crystal, symmetry, case, functional, remark, result, experiment
orthorhombic Cu2CdZrTe4, #39, -, DFT (PBEsol), -, volume 29.2 Å³/atom, -
cubic NiAl, #198, -, DFT (PBEsol), -, density of states within about 0.2 eV of the Fermi level 0.351 states/eV per atom; elastic constant C11 302.1 GPa; elastic constant C12 99.26 GPa; elastic constant C44 77.86 GPa, -
orthorhombic NbMoB2, #38, -, DFT (PBEsol), -, bulk modulus 302 GPa, -
CsAuHgS2, Cmme, -, DFT (PBEsol), -, elastic Debye temperature 92.88 K, -
Nb2AlN, P63/mmc, -2.4% biaxial strain in the (10-10) plane, DFT (r2SCAN), -, volume 13.6 Å³/atom, -
LuBiO4, P21/c, -, DFT (PBEsol), doubtful, hole mass (harmonic mean over directions) 4.057 m_e, -
tetragonal Y4Hf3, #139, ε_biax = +3% in the (001) plane, hybrid DFT (HSE06), -, volume 29.1 Å³/atom, -
cubic K2NaUF6, #225, -, PBEsol+SOC, -, net magnetic moment 0.24 μB/atom, -
orthorhombic Mg8SeTe7, #25, uniaxial strain ε = +4.5% along [010], hybrid DFT (HSE06), -, "theoretical smallest direct gap 2.913 eV; hole mass (harmonic mean over directions) 0.453 m_e; energy relative to the unstrained cell 7.416 meV/atom; uniaxial stress, positive in tension 1.595 GPa", -
gamma-Ge3N4, Fd-3m, -, hybrid DFT (HSE06), -, lattice constant a 8.186 Å; density 6.633 g/cm³; mean distance to the nearest neighbour 1.914 Å; shortest distance from N to its first shell of neighbours 1.886 Å; longest distance from N to its first shell of neighbours 1.983 Å, "a = 8.213 Å (γ, spinel), density 6.57 g/cm³ (γ, spinel)"
Lu3C2, P-3m1, -, WC, -, density of states within about 0.2 eV of the Fermi level 0.492 states/eV per atom, -
orthorhombic Zr2Cr2CN3, #44, using the Zr2Mo2CN3 cell parameters, DFT (PBEsol), -, mean distance to the nearest neighbour 2.041 Å; mean distance from the Cr site to its 6 nearest neighbours 2.080 Å, -
tetragonal ZnGaAlS4, #82, ε_biax = +2.4% in the (001) plane, DFT (r2SCAN), -, mean electron effective mass 0.27 m_e, -
PuBr3-type NdBr3, -, -, PBEsol+SOC, -, "largest spin moment on one atom 2.878 μB; largest orbital moment on one atom, in size 1.464 μB", -
monoclinic C10H16N4O4, #14, pressurized to 2 GPa, HSE06+D3(BJ), -, volume 8.4 Å³/atom, "C10H16N4O4 (P21/c) at ambient pressure: volume 9.47 Å³/atom (100 K, diffraction)"
monoclinic C4H7BrINS2, #9, uniaxial strain ε = -4.5% along [100], rVV10, -, theoretical smallest direct gap 2.189 eV, -
orthorhombic Pd4In, #74, -, DFT (PBEsol), -, lowest optical phonon at the zone centre (negative if imaginary) -37.79 cm⁻¹, -
Sc6Bi2SbSe3, C2/m, -, hybrid DFT (HSE06), -, density of states within about 0.4 eV of the Fermi level 0.399 states/eV per atom, -
orthorhombic V4O9, #62, -, rev-vdW-DF2, -, net magnetic moment 0.15 μB/atom, -
monoclinic PdHF6, #12, -, optB88-vdW, -, formation energy -1.28 eV/atom, -
triclinic Sr2Mg2ZnHg3Si4, #1, "Cm configuration, 39% heteroatomic pairs", DFT (PBEsol), -, lattice constant a 4.378 Å; lattice constant b 7.588 Å; lattice constant c 8.842 Å; density 6.524 g/cm³; mean distance to the nearest neighbour 2.692 Å, -
tetragonal Ni5Pd, #123, moments aligned ferromagnetically, DFT (r2SCAN), -, volume 11.3 Å³/atom, -
tetragonal GdMoO4, #141, -, DFT (r2SCAN), -, net magnetic moment 1.33 μB/atom, -
orthorhombic LaZn4Ga2, #65, -, PBEsol+D3(BJ), -, density of states within about 0.2 eV of the Fermi level 0.332 states/eV per atom, -
rhombohedral Ca2LaBiO6, #148, -, DFT (r2SCAN), -, bulk modulus 114 GPa, -
VW2, P21/m, -, DFT (r2SCAN), -, refractive index at 193 nm 1.240, -
monoclinic Sn2H2Cl4, #14, -, DFT (LDA), doubtful: it relaxed to a cell whose proportions differ from the given one's by over 8%, theoretical smallest direct gap 2.635 eV, -
monoclinic Sc6Bi2SbTe3, #12, "-4.5% equibiaxial strain in (001), other strain components zero", PET-MAD-S 1.6 (machine-learned potential), -, "energy relative to the unstrained cell 48.80 meV/atom; mean in-plane stress, positive in tension -7.318 GPa", -
tetragonal SrMoO4, #141, -, DFT (r2SCAN), -, bulk modulus 68 GPa, "SrMoO4 (I41/a): bulk modulus 72.6 GPa (adiabatic, Hill average from single-crystal elastic constants, ultrasonic pulse)"
tetragonal SnTiO3, #87, -, DFT (PBEsol), -, volume 14.1 Å³/atom, -
Hf3Zr3GeSi2, P-62m, +1.5% biaxial strain in the (11-20) plane, DFT (r2SCAN), -, volume 19.9 Å³/atom, -
Al3Ga4N4P3, Imm2, +1.5% uniaxial strain along [010], vdW-DF2, -, theoretical band gap 0.24 eV, -